DFT results

V3S2 (space group I4/mmm); SCAN+rVV10; density of states within about 0.2 eV of the Fermi level 0.666 states/eV per atom
MoW3 (space group Immm), -1% biaxial strain in the (010) plane; EAM (force field); energy relative to the unstrained cell 5.428 meV/atom; mean in-plane stress, positive in tension -5.585 GPa
B8 AlAs; AM05; lowest optical phonon at the zone centre (negative if imaginary) 159.8 cm⁻¹
NbV3Au2 (space group P-1); r²SCAN (remark: doubtful: the cell and its end members may not have kept one structure); energy of mixing from V2Au and Nb2Au in the C2/m structure 14.78 meV/atom
Rb5ClI4 (space group Immm); RS-DDH; computed smallest direct gap 6.375 eV
K3Cu3As2 (space group R-3m); TM; formation energy -0.26 eV per atom
Ca2Pt3Au (space group R-3m); GGA-PBEsol; density of states within about 0.2 eV of the Fermi level 0.618 states/eV per atom; shear modulus (Hill average) 58.40 GPa; Young's modulus (Hill average) 153.4 GPa; elastic constant C11 230.7 GPa; elastic constant C12 97.80 GPa; elastic constant C13 88.13 GPa
Ta4ZnAlN2 (space group P-6m2); PET-OMat-S (machine-learned potential); elastic constant C44 113.8 GPa; Poisson's ratio (Hill average) 0.327; longitudinal speed of sound in a polycrystal 4.663 km/s; transverse speed of sound in a polycrystal 2.364 km/s; elastic Debye temperature 327.1 K
kesterite Cu2ZnSnSe4 (space group I-4), at 4.5 GPa; HSE06; computed band gap 0.94 eV; vs experiment: Cu2ZnSnSe4 (kesterite, I-4) at ambient pressure: band gap 1.05 eV (direct, at zone centre, diffuse reflectance and transmission)
MgZrIrCo (space group F-43m), under biaxial strain of +1.5% in the (110) plane; r²SCAN; lowest optical phonon at the zone centre (negative if imaginary) 166.1 cm⁻¹
Y3Zn2In (space group P4/mmm); HSE12s; volume 24.4 Å³ per atom
fergusonite LaNbO4 (space group C2/c), under biaxial strain of +1% in the (010) plane; GGA-PBEsol; volume 13.7 Å³ per atom; vs experiment: unstrained LaNbO4 (C2/c): volume 13.85 Å³/atom (diffraction)
Ca3Mn2O5 (space group Immm); PBEsol+DMFT; largest lasting moment of a d shell in the paramagnet 4.220 μB; largest instantaneous moment of a d shell 4.317 μB
SrAu4P2 (space group R-3m); GGA-PBEsol; lowest optical phonon at the zone centre (negative if imaginary) -69.11 cm⁻¹
Ge7C (space group Cm), constrained to the Si7C lattice; GGA-PBEsol (remark: without LO-TO splitting); highest zone-center phonon 659 cm⁻¹
In2Ga2AsP3 (space group P3m1); HSE06; computed smallest direct gap 0.842 eV
LaCuBi2 (space group P4/nmm); GGA-PBEsol; volume 25.7 Å³ per atom
rock-salt ZnO, under biaxial strain of +0.75% in the (110) plane; AM05; energy relative to the unstrained cell 0.981 meV/atom; mean in-plane stress, positive in tension 2.158 GPa
CuIn3Sb2S2 (space group P-4m2); HSE12s; volume 27.8 Å³ per atom
BaBeSi (space group Pnma); LAK; density of states within about 0.4 eV of the Fermi level 0.229 states/eV per atom
Sr2YSbO6 (space group C2/m); MS2; electron effective mass 0.41 electron masses
Ta2WMo (space group Fm-3m); EAM (force field); volume 16.8 Å³ per atom
AuHg2AlS4 (space group I-42m); HSE06; formation energy -0.48 eV per atom
BaRuFeSe6 (space group P312); GGA-PBEsol; volume 24.7 Å³ per atom